In the lab, BaZrO3 (Pm-3m) shows a volume of 14.73 Å³/atom (diffraction). HSE06 hybrid DFT predicts that BaZrO3 in P63/mmc has a volume per atom of 15.3 Å3/atom.

r2SCAN+D3(BJ)-ATM predicts that CaCdZnS3 in Cm has a volume per atom of 24.6 Å3/atom.

OFR2 gives Rh2AlSi2 in P-3m1 a volume per atom of 14.3 Å3/atom.

When BeCl2 (Ibam) is measured, the volume is 22.58 Å³/atom (diffraction). r2SCAN meta-GGA gives BeCl2 in I-42d a volume per atom of 20.7 Å3/atom.